Computed values

B1 PbS, Sb incorporated on the S sublattice (Sb_S), substitution level 1/16 / PET-OMat-S (machine-learned potential) / energy of substitution 1.99 eV
(110) In2TeS surface (Pmn2_1, no. 31), 7.8-Å-thick slab / PBE / valence band maximum below the vacuum level 5.41 eV
GaInSe2 (P-3m1, no. 164), ultrathin sheet, 3-layer-thick film / r2SCAN+D3(BJ) (remark: doubtful) / CBM depth below vacuum 4.57 eV
(0001) D019 SnNi3 surface, 4.3-Å-thick slab / PBEsol / computed electronic band gap 0.00 eV; vs experiment: bulk SnNi3 (P63/mmc): band gap 0 eV (metallic, no gap)
ZnCd3Te2S2 (Cmm2, no. 35) / PBEsol / computed electronic band gap 0.48 eV
(11-20) PbMgSSe surface (R3m, no. 160), 4.0-Å-thick slab / PBEsol (remark: doubtful: it includes the strain energy of another functional's geometry) / specific surface energy 0.35 J m-2
Pd6AlBBi (P-6), neutral Pd vacancy (8-fold site), 27-atom cell / r²SCAN / density of states within about 0.4 eV of the Fermi energy 0.337 states/eV per atom
(001) Cu surface, 3.6-Å-thick slab / PBEsol / specific surface energy 1.79 J m-2; vs experiment: Cu (Fm-3m): mean surface energy 1.72 J/m² (solid at melting point)
ZrLi2TeO6 (R3, no. 146) / PBEsol / a 5.173 angstrom / lattice parameter c 13.88 angstrom; vs experiment: a = 5.173, c = 13.851 Å (diffraction)
TiHf3N4 (Pm-3m, no. 221) / PBE / density of states within about 0.4 eV of the Fermi energy 0.378 states/eV per atom
VAu4 (I4/m), (110) surface, 9.2 Å film / PBEsol / net magnetic moment μ 0.51 μ_B/atom
tetragonal WBaO4, Pb incorporated on the Ba sublattice (Pb_Ba), substitution level 1/4 / PBE0@PBE / computed largest gap near EF 6.422 eV / computed energy separation between the highest filled and lowest empty states 6.422 eV
FePTe3, neutral P vacancy defect (Vac_P) in a sheet, vs. pure elements, 30 atoms/cell / PBEsol (remark: doubtful: it includes the strain energy of another functional's geometry) / E_form 0.01 eV
AlIn2As2Sb (Imm2, no. 44) / PBEsol / B0 53 GPa
(010) ZnBe3O4 surface (Amm2, no. 38), 17.0-Å-thick slab / PBE / average nearest-neighbor distance ⟨dNN⟩ 1.670 angstrom / distance between the top and bottom atomic planes of the slab 15.77 angstrom / minimum atomic pair distance r_min 1.566 angstrom
NaRbH2O2 (Pm, no. 6), P incorporated on the O sublattice (P_O) (5-fold site), (001) biaxial strain ε∥ = +1% (ordered-cell indexing), 1 of 12 sublattice sites / HSE06 (remark: doubtful) / computed largest gap near EF 1.698 eV
Al2GaInSe6 (Pm, no. 6) / GW (G0W0@PBE) / computed electronic band gap 1.89 eV
Zn3CdSe2Te2 (Cmm2, no. 35) / r²SCAN / electron band mass 0.10 m_0
rock-salt CaTe (Fm-3m), neutral Cu interstitial, 32-atom cell / r2SCAN+D3(BJ)-ATM (remark: doubtful: the moment doesn't fit the electron count, so bands are partly filled on this k-mesh) / computed largest gap near EF 1.587 eV / computed energy separation between the highest filled and lowest empty states 0.000 eV; vs experiment: undoped CaTe (Fm-3m): optical gap 4.1 eV
(11-20) TaNaO3 surface (R3c, no. 161), 8.2-Å-thick slab / PBEsol / computed electronic band gap 2.88 eV; vs experiment: bulk TaNaO3 (perovskite, Pnma): band gap 4.0 eV (powder, diffuse reflectance)
Cr4O4Br3Cl, sheet / PBE+U (remark: doubtful: it includes the strain energy of another functional's geometry) / enthalpy of mixing from the two-dimensional end members CrOBr and CrOCl of the same structure type -0.631 meV atom⁻¹
Sn4GeSeTe4 (R3m, no. 160) / PET-MAD-S 1.6 (machine-learned potential) / atomic volume 31.0 A^3/atom
SbGaSe2Te (R3m), sheet, 2 layers / LDA / computed electronic band gap 0.00 eV
In3PSb2 (P3m1, no. 156), S incorporated on the Sb sublattice (S_Sb) (site 1 of 2), substitution level 1/8 / PBEsol / energy of substitution -0.43 eV
CoFeAs2 (Pmn2_1, no. 31) / MACE-MPA-0 (machine-learned potential) / min. optical phonon freq. at Γ (imag. as negative) 123.0 cm^-1
(11-20) Al5PAs4 surface (R3m, no. 160), 8.0-Å-thick slab / PBE / CBM depth below vacuum 4.23 eV
NaCu4Sb2 (R-3m), (11-20) surface, 8.6 Å film / r²SCAN / computed electronic band gap 0.00 eV
Zn2Cd2Te3Se (R3m, no. 160) / LDA / elastic stiffness coefficient c44 17.26 GPa / maximum phonon frequency at Γ (simulation cell) 199.9 cm^-1 / polycrystalline Poisson's ratio ν (Hill average) 0.334 / longitudinal wave velocity of the polycrystalline aggregate 3.581 km s⁻¹ / polycrystalline shear wave velocity 1.789 km s⁻¹ / Debye temperature derived from elastic moduli 195.5 K
SrCd2As2 (P-3m1), (0001) surface, 7.3 Å film / SevenNet-l3i5 (machine-learned potential) / specific surface energy 0.36 J m-2
TiHf2S6 (C2/m, no. 12), ultrathin sheet, 1L / rev-vdW-DF2 / electron band mass 0.49 m_0
(11-20) AlCuTi surface (P3m1, no. 156), 6.9-Å-thick slab / r²SCAN / E_vac − EF 3.71 eV
ZrAlB4 (Pmmm), Hf substituting for Zr, under +1% of biaxial strain in the (001) plane ({10-10} on the underlying hexagonal axes), 1 in 4 / PBEsol / density of states within about 0.4 eV of the Fermi energy 0.177 states/eV per atom